First-principles data

Calculations on the (001) surface of Rb2SbBr5 [Pnma] with r2SCAN+rVV10 yield a surface energy of 0.2 J/m².
Calculations on delafossite cuprous ferrite [R-3m, #166] with r2SCAN+U, quasi-harmonic to first order yield a mean linear thermal expansion at 300 K by r2SCAN+U of 5.9 10⁻⁶/K, a mean linear thermal expansion from 300 to 1000 K by r2SCAN+U of 7.3 10⁻⁶/K, a mean Grüneisen parameter at 300 K by r2SCAN+U of 0.90 and a thermal pressure coefficient at 300 K by r2SCAN+U of 2.56 MPa/K.
With HSE06, we obtain for Ca3Ta2O8 [I41/a, #88] a calculated least direct gap of 5.87 eV and a calculated band gap with spin-orbit coupling of 5.83 eV.
With r2SCANh, we obtain for Sr15CaIn16O40 [P1, #1] a formation energy of -2.4 eV per atom.
With r2SCAN, we obtain for the Zr5Ga3C (21-32) surface [P63/mcm, #193] a work function of 3.5 eV.
Calculations on the TiNi2Cu (100) surface [Pmmn, #59] (slab: large) with the study of adsorption in HSE06 (starting from r2SCAN's structures) yield an adsorption energy of N by HSE06 of -0.98 eV, an adsorption energy of O by HSE06 of -1.05 eV and an adsorption energy of N less that of O by HSE06 of 0.075 eV.
Calculations on the Na3InBi2 (110) surface [P21/c, #14] with r2SCAN+rVV10 yield a surface energy of 0.4 J/m².
Calculations on the (0001) surface of LaZnGe [P63/mmc] with r2SCAN yield a surface energy of 1.3 J/m².
Calculations on marcasite-type ruthenium diantimonide [Pnnm, #58] with r2SCAN yield an energy of the cheapest swap of two unlike atoms of 5.20 eV.
With r2SCAN, we obtain for La2NiAl6Si4 [R-3m] a net magnetic moment of 0.0 μB per atom.
Calculations on LuCuW2O8 [P2/c, #13] with r2SCAN yield a density of 8.52 g/cm³, an energy above competing phases of 5 meV/atom and a cohesive energy of 6.36 eV/atom.
With r2SCAN, we obtain for spinel CdIn2Se4 [Fd-3m] a volume of 27 Å³ per atom.
Calculations on stannite Cu2CdSiTe4 [I-42m, #121] with HSE06 yield a formation energy of -0.3 eV per atom.
Calculations on the (010) surface of Ho2MgTiO6 [P21/c] with r2SCAN yield a surface energy of 1.5 J/m².
Calculations on Y3HgSe2 [P-3m1, #164] with r2SCAN+rVV10 yield a mean surface energy of the equilibrium shape of 0.94 J/m², a flatness of the equilibrium shape of 1, an elongation of the equilibrium shape of 1.06 and a formation energy of a 5 nm particle of -1.366 eV per atom.
With r2SCAN, we obtain for the (20-1) surface of K2Cu2HfSe4 [C2/m] a surface energy of 0.3 J/m².
With HSE06, we obtain for barium metaniobate (BaNb2O6) [Pbam, #55] a complexity factor of the electrons in HSE06 of 1.7, an electron mass in HSE06, in the lightest direction of 0.49 mₑ, an electron mass in HSE06, in the heaviest direction of 4.22 mₑ, a least vertical distance from the electrons' band to the next, near its edge, in HSE06 of 0.05 eV, an assured complexity factor of the electrons in HSE06 of 1.7 and an assured density-of-states mass of the electrons in HSE06 of 1.66 mₑ.
With r2SCAN, we obtain for Tb2ZrAl9 [P4/mmm, #123] a root-mean-square Fermi velocity of 8.54 10⁵ m/s, a plasma frequency along a of 5.33 eV, a plasma frequency along b of 5.33 eV and a plasma frequency along c of 5.11 eV.
With r2SCAN+rVV10, we obtain for the LiGe3SbTe5 (0001) surface [R3m, #160] (remark: may be polar) a surface energy of 0.5 J/m².
With B3LYP, we obtain for Ba7ScW8O32 [P1, #1] a calculated band gap of 1.7 eV.
As measured, PbO2 (P42/mnm) has a formation enthalpy of -277 kJ/mol (rutile, 298 K). Calculations on β-PbO2 [P42/mnm] with r2SCAN yield a formation energy of -1.0 eV per atom.
With r2SCAN+rVV10, we obtain for Sc3Ir2In3 [P-62m, #189] a net magnetic moment of 0.0 μB per atom.
Calculations on Sn on P's site in In3GaP4 [P-43m] with the study of a defect (r2SCAN, against HSE06's band edges) yield a defect's formation energy in mid-gap, under the growth that favours it of 1.29 eV.
Calculations on chalcopyrite magnesium silicon nitride [I-42d, #122] with a hybrid's calculation of manganese's light (HSE06 ΔSCF on r2SCAN+U's structure, scaled to measurement) yield an energy of Mn²⁺'s emission of 1.93 eV.
With r2SCAN, we obtain for Sm2GeB2O8 [Pbcn] (remark: 4f moments left out) a net magnetic moment of 0.0 μB per atom.
Calculations on Zn5In2Te8 [I-4m2] with HSE06 yield a calculated band gap of 1.5 eV.
Calculations on the (120) surface of Na3W2N5 [I41] with r2SCAN yield a surface energy of 1.1 J/m².
Calculations on MgCd2S3 [Cmc21, #36] with the study of doping limits (r2SCAN, against HSE06's band edges) yield a n-type doping limit below the conduction-band bottom of -0.54 eV and a p-type doping limit above the valence-band top of 0.15 eV.
Calculations on CaGaAlSe4 [P4/nbm, #125] with HSE06 yield a calculated band gap of 3.3 eV.
With r2SCAN, we obtain for Ca2Rh3Si5 [Ibam, #72] a net magnetic moment of 0.0 μB per atom.
Calculations on gadolinium scandate (GdScO3) [Pnma, #62] with r2SCAN+rVV10 yield an elongation of the equilibrium shape of 1.06, a flatness of the equilibrium shape of 1.02, a mean surface energy of the equilibrium shape of 1.592 J/m² and a formation energy of a 5 nm particle of -3.719 eV per atom.
Calculations on the (121) facet of vysotskite (palladium(II) sulfide) [P42/m, #84] with r2SCAN yield a surface energy of 0.9 J/m².